Task: estimate the PBEsol result for a thin film exposing the (11-20) face of CSeY2 (slab thickness of about 7 Å, indexed in the ordered cell, Se atoms nearest the surface replaced with S).
Answer: computed direct band gap 0.881 eV

Task: estimate the revPBE result for the (100) surface of TaTiSi2 (space group Cmmm) (5.4 Å film).
Answer: computed bandgap energy 0.0 eV

Task: estimate the PBE result for bismuth disulfide (space group C2/m).
Answer: computed direct band gap 1.302 eV

Q: What does PBEsol give for the (11-20) surface of thallium arsenic selenide (space group R3m) (4.9-Å-thick slab)?
A: The ionization potential (IP) is 4.5 eV.

Task: estimate the PBE+D3 result for a Bi atom occupying a Te lattice site (Bi(Te)) in ordered SnS1.5Te0.5 (space group R-3m) (1-in-4 replacement).
Answer: substitution energy 0.9 eV

Q: What does PBE give for the (11-20) surface of Cu2AlGaO4 (space group P-3m1) (5.9 Å film)?
A: The average nearest-neighbour interatomic distance is 1.841 angstrom, the geometric slab thickness excluding atomic radii is 4.735 angstrom and the min. internuclear distance is 1.780 angstrom.

Q: What does rev-vdW-DF2 give for a sheet of SnAsSe3 (space group R-3) (2 layers)?
A: The conduction band minimum below the vacuum level is 4.9 eV.

Q: What does revPBE give for the (100) surface of GeSiW (space group I4mm) (8.2-Å-thick slab)?
A: The electron work function is 4.7 eV.

Task: estimate the PBE result for a 2D slab of tungsten ditelluride (space group R3m) (1L) (remark: doubtful: it includes the strain energy of another functional's geometry).
Answer: formation energy per atom -0.1 eV per atom

Task: estimate the PBE result for hexagonal Gd2O2S (space group P-3m1).
Answer: unit cell dimension a 3.868 angstrom, c lattice constant 6.691 angstrom, crystallographic density Dx 7.250 g cm⁻³, average nearest-neighbour interatomic distance 2.434 angstrom and avg. distance from S to its 6 NNs 2.920 angstrom
Experiment gives Gd2O2S (P-3m1) a = 3.852 Å (powder XRD) and a density of 7.3 g/cm³ (Tb-activated phosphor).

Task: estimate the PBEsol result for the (001) surface of CaSiSr (space group Pnma) (4.5-Å-thick slab).
Answer: average nearest-neighbour interatomic distance 2.944 angstrom, geometric slab thickness excluding atomic radii 2.701 angstrom and min. internuclear distance 2.895 angstrom

Task: estimate the PBEsol result for a neutral Mg vacancy (V(Mg)) in MgO4Ti2 (space group I41/amd) (28-site supercell, all Δμ = 0 relative to the elemental phases).
Answer: formation energy 1.5 eV

Q: What does PBE give for a neutral N vacancy (V(N)) (site 1 of 2) in beta-silicon nitride (supercell size: 28 atoms, chemical potential limit: N-rich) (remark: doubtful: it includes the strain energy of another functional's geometry)?
A: The formation energy is 5.3 eV.

Q: What does r²SCAN give for the (110) surface of Co2FeNi3 (space group P4mm) (3.5-Å-thick slab)?
A: The electron work function is 4.7 eV.

Task: estimate the AM05 result for LaO8Ta2Y (space group C2) (remark: doubtful: it includes the strain energy of another functional's geometry).
Answer: formation energy per atom -3.2 eV per atom

Q: What does AM05 give for the (110) surface of LuScP2 (space group P4/mmm) (10.9 Å film) (remark: doubtful)?
A: The electron work function is 4.0 eV.